Task: estimate the AM05 result for CuNiCo (C2) (-1.5% biaxial strain in the (010) plane).
Answer: total magnetic moment per atom 0.7 μB/atom

Task: estimate the r²SCAN result for CrInF5 (Cmcm).
Answer: total magnetic moment per atom 0.0 μB/atom

Task: estimate the SevenNet-0 (machine-learned potential) result for InCdScO4 (R3m).
Answer: average volume per atom 14 Å^3/atom

Task: estimate the revTPSS result for TiSi2-type titanium digermanide (-2.25% biaxial strain in the (001) plane, other dimensions held).
Answer: calculated E_gap 0.0 eV
In the lab, unstrained TiGe2 (Fddd) shows a band gap of 0 eV (metallic, no gap).

Q: What does MACE-MPA-0 (machine-learned potential) give for lead metaantimonate (PbSb2O6) (R-3m)?
A: The bulk modulus is 102 GPa.

Task: estimate the PBE result for InBN2 (P-4m2) (remark: without LO-TO splitting).
Answer: highest Γ-point phonon frequency 863 cm^-1

Task: estimate the MACE-MPA-0 (machine-learned potential) result for rutile-type ruthenium dioxide (-1.2% biaxial strain in the (001) plane).
Answer: ΔE vs. the undeformed cell 2.308 meV/atom and average of the two in-plane principal stresses (tension taken as positive) -2.837 GPa

Task: estimate the r2SCAN+D3(BJ) result for Cu8O3S (P-42m).
Answer: calculated direct gap Eg,dir 0.954 eV

Q: What does PET-MAD-S 1.6 (machine-learned potential) give for B5N4P (R3m) (-1.5% biaxial strain in the (0001) plane)?
A: The ΔE vs. the undeformed cell is 6.651 meV/atom and the average of the two in-plane principal stresses (tension taken as positive) is -10.55 GPa.

Task: estimate the PET-OMat-S (machine-learned potential) result for Lu2SbBi (R-3m) (remark: without LO-TO splitting).
Answer: highest Γ-point phonon frequency 126 cm^-1

Q: What does PBE give for Hf2CN (P4/mmm)?
A: The bulk modulus is 257 GPa.

Q: What does PBEsol give for Sr2ZrTiO6 (Pmm2) (remark: doubtful)?
A: The average volume per atom is 13 Å^3/atom.

Task: estimate the PBEsol result for B2NSb (P-3m1).
Answer: density of states within about 0.2 eV of the Fermi energy 0.210 states/eV per atom

Task: estimate the PBEsol result for an ultrathin sheet of SnZrHf4S12.
Answer: average nearest-neighbor distance 2.530 Å, out-of-plane distance between the outermost atoms 2.933 Å, length of lattice vector a 7.225 Å, unit cell dimension b 9.559 Å and average Zr-site bond length (6 nearest neighbors) 2.556 Å

Task: estimate the PET-OMat-S (machine-learned potential) result for In2Sc5N7 (I4/mmm) (remark: without LO-TO splitting).
Answer: highest Γ-point phonon frequency 609 cm^-1

Task: estimate the PBEsol result for Ga4PSb3 (Cm).
Answer: average volume per atom 26 Å^3/atom

Task: estimate the GFN1-xTB (tight binding) result for MoW3Se8 (Pmm2) (+3% biaxial strain in the (010) plane, other dimensions held).
Answer: me* 0.85 m_0

Q: What does r²SCAN give for Sn2AuPt (P-3m1) (remark: doubtful: it includes the strain energy of another functional's geometry)?
A: The ΔEf is -0.4 eV/atom.

Task: estimate the SCAN result for bismuth antimonide (BiSb) (R3m).
Answer: wavenumber of the lowest-lying optical phonon at the Brillouin zone centre (negative if imaginary) 65.74 cm^-1

Q: What does GW (G0W0@PBE) give for InAlN2 (R-3m) (on the lattice of ScAlN2)?
A: The calculated direct gap Eg,dir is 3.582 eV.
Measurements on Al0.5In0.5N (alloy, wurtzite, P63mc) find an optical gap of 2.56 eV (film, sputtered on sapphire, degenerate n-type 10^20-10^21 cm-3, Burstein-Moss shifted).

Q: What does PBE give for Ti3WO8 (C2/m)?
A: The density of states within about 0.4 eV of the Fermi energy is 0.478 states/eV per atom, the degree of spin polarisation around EF is 24.59 % and the largest atomic spin magnetic moment is 0.392 μB.

Q: What does PBE give for indium (In) (I4/mmm) (at 4 GPa)?
A: The average volume per atom is 25 Å^3/atom.
Experimentally, In (I4/mmm) at ambient pressure has a volume of 26.14 Å³/atom (diffraction).

Task: estimate the r²SCAN result for MoAsF (R3m) (+0.75% uniaxial strain along [1-100]) (remark: doubtful).
Answer: me* 0.89 m_0

Q: What does LDA give for Cu3F2Br4 (I4/mmm) (remark: doubtful)?
A: The wavenumber of the lowest-lying optical phonon at the Brillouin zone centre (negative if imaginary) is 59.58 cm^-1.